Computed values

Crystal & Symmetry & Case & experiment & Theory & Remark & Result \\
\hline
KH & Fm-3m & - & - & GW (G0W0 from PBE) & - & computed direct band gap 5.949 eV \\
TaTiCN & P3m1 & in the ZrTaCN lattice & - & DFT-PBEsol & - & mean nearest-neighbour distance 2.224 Å; avg. NN distance at the Ti site (6 neighbors) 2.251 Å \\
BeCdSSe & P3m1 & -2.25% biaxial strain in the (0001) plane & - & DFT-PBEsol & - & a-axis length 3.712 Å; c 6.658 Å; calculated density 4.859 g/cm3; mean nearest-neighbour distance 2.270 Å; minimum first-shell distance around Se 2.191 Å; maximum first-shell bond length around selenium 2.191 Å \\
T2-Al2MgC2 & P-3m1 & -2% axial strain in the [11-20] direction & - & DFT-PBEsol & - & average transverse strain 0.546 % \\
zinc-blende GaAs & F-43m & -1% uniaxial strain along [110] & unstrained GaAs (zincblende, F-43m): band gap = 1.42 eV (300 K, spectroscopic ellipsometry) & WC & - & computed direct band gap 0.296 eV \\
B2NP & P-4m2 & - & - & PET-OMAD-S (machine-learned potential) & without LO-TO splitting & highest-frequency Γ mode without LO–TO splitting 910 cm-1 \\
NaCl-type caesium fluoride & - & - & band gap = 9.9 eV & WC & - & computed E_gap 5.47 eV \\
rock-salt LiCl & Fm-3m & - & band gap = 9.4 eV (rock salt, mostly low-temperature values) & DFT-PBE & - & computed E_gap 6.26 eV \\